1. Ca8Pd7ThF48 (R-3): HSE06 volume 16.4 Å³/atom
2. Cd2Cr3IrS8 (cadmium chromium iridium sulfide) (R-3m): r²SCAN shear modulus 35 GPa, Young's modulus 94 GPa
3. MgPd5Te4 (C2): PBEsol shear modulus 24 GPa, Young's modulus 64 GPa
4. Zr6NaN3S6 (P-31m): r²SCAN volume 18.9 Å³/atom
5. ZnTiNb2O8 (zinc titanium niobium oxide) (P-4m2): HSE06 calculated least direct gap 3.58 eV
6. TlRb2AsO3 (P2_13): r²SCAN volume 22.5 Å³/atom
7. Ba2AgSb (barium silver antimonide) (Fm-3m): r²SCAN+rVV10 magnetic moment 0.00 μB/atom
8. ZrGe (zirconium germanide) (Fm-3m), spin polarisation off: r²SCAN density 6.65 g/cm³, cohesive energy 5.63 eV/atom, states at Fermi level 0.20 per eV per atom
9. ZrGeO4 (I4_1/amd): r²SCAN formation energy -2.78 eV/atom
10. 1T-MoS2, (0001) surface: r²SCAN+rVV10 surface energy 0.22 J/m2
11. LiGeO2F (C2/m): r²SCAN+rVV10 bulk modulus 106 GPa
12. Sr5In intermetallic (Pnma), (010) surface: RPBE adsorption energy of N by RPBE -1.10 eV
13. PtBiSb (platinum bismuth antimonide) (P2_13): r²SCAN+rVV10 volume 24.0 Å³/atom
14. Cu3Mg(OH)6Cl2 (P-3m1): r²SCAN+U+rVV10 calculated least direct gap 2.46 eV
15. Ga3GeSe3 (R3m): r²SCAN+rVV10 bulk modulus 46 GPa
16. ZrTaCo4 intermetallic (F-43m): r²SCAN formation energy -0.12 eV/atom
17. Mo3NiPt2 intermetallic (Cmmm), (010) surface: r²SCAN surface energy 2.50 J/m2
18. Al2Te3 (aluminum telluride) (P3_1): HSE06 calculated least direct gap 2.25 eV, density 4.48 g/cm³, energy above competing phases 20 meV/atom [experiment: Al2Te3 (disordered-vacancy wurtzite type, P63mc): density = 4.54 g/cm³; Al2Te3 (wurtzite, P63mc): optical gap = 2.2 eV (300 K)]
19. Ir3OsSb3Te2S3 (P21): r²SCAN+rVV10 density 10.52 g/cm³, energy above competing phases 85 meV/atom, cohesive energy 4.90 eV/atom
20. Fe3NiSi4 (iron nickel silicide) (R3): PBEsol volume 10.8 Å³/atom
21. ZnMoO4 (P-1): HSE06 calculated band gap 5.10 eV [experiment: optical gap = 3.96 eV (roughly, as the cut-off of a 2 mm thickness, at an unstated temperature, by optical transmission, on a single crystal)]
22. CrB-type VB (Cmcm), single aluminum impurity atom: r²SCAN heat of solution of Al on V's site 0.83 eV, heat of solution of Al on V's site at saturation 0.88 eV, change of volume by one atom of Al on V's site 0.9 Å³, binding energy of Al on V's site with a vacancy 0.48 eV
23. schafarzikite-type CoAs2O4: r²SCAN+U formation energy -1.36 eV/atom
24. BiRhWO6 (bismuth rhodium tungsten oxide) (P3): r²SCAN shear modulus 45 GPa, Young's modulus 117 GPa
25. Pd4Sn intermetallic (I4/m), (121) surface: r²SCAN surface energy 1.28 J/m2
26. Ni7Ir2Al8Si2 (nickel iridium aluminum silicide) (R-3m): r²SCAN formation energy -0.67 eV/atom
27. Zn4Mg4As2Te3Se2 (R3m): r²SCAN+rVV10 shear modulus 23 GPa, Young's modulus 60 GPa
28. Hf2La2O7 pyrochlore, ion: O, by: vacancy, directions: 3: r²SCAN (on a learned potential's structures, which DFT didn't relax again where its forces were small, with any size correction from that potential's own relaxations) migration barrier for O by vacancies in all three directions 0.71 eV
29. FeMn2NbZrSi (Cmc2_1): r²SCAN formation energy -0.36 eV/atom
30. MgZnTe2 (magnesium zinc telluride) (P3m1): optB86b-vdW formation energy -0.55 eV/atom
31. V2In2C (vanadium indium carbide) (P-3m1): r²SCAN formation energy -0.24 eV/atom
32. BaZr2Ir4Al2 intermetallic (P4/nmm): r²SCAN formation energy -0.80 eV/atom